First-principles data

DFT (PBE) run on hexagonal Ba5Cr2Al3Sn (P-6m2, no. 187) finished: magnetic moment = 0.00 μB per atom
DFT (PBE) run on tetragonal CuSn2SbBr8 (P4mm, no. 99) finished: electron effective mass = 1.28 electron masses
DFT (PBEsol) run on SnSiSSe3, sheet, on the lattice of SnGeSSe3 (remark: doubtful) finished: electron affinity = 5.80 eV
HSE06@PBE run on kieserite-type MgH2SeO5 (C2/c), +3% uniaxial strain along [010] finished: computed smallest direct gap = 5.393 eV
PET-MAD-S 1.6 (machine-learned potential) run on hexagonal Hf3Ru3As2P (P-6, no. 174) finished: volume = 15.7 Å³ per atom
HSE06@PBE run on CuAu-type InGaP2, +3% (001) biaxial strain, out-of-plane dimension fixed finished: computed smallest direct gap = 1.095 eV; vs expt.: unstrained InGaP2 (alloy, F-43m): band gap = 1.9 eV (295 K)
WC run on α-PbSnF4 (remark: doubtful: it includes the strain energy of another functional's geometry) finished: energy relative to the C2221 (form 1) structure = -13.16 meV/atom
HSE06@PBE run on Se5S (P1), +2% uniaxial strain along [001], other dimensions held finished: computed smallest direct gap = 1.853 eV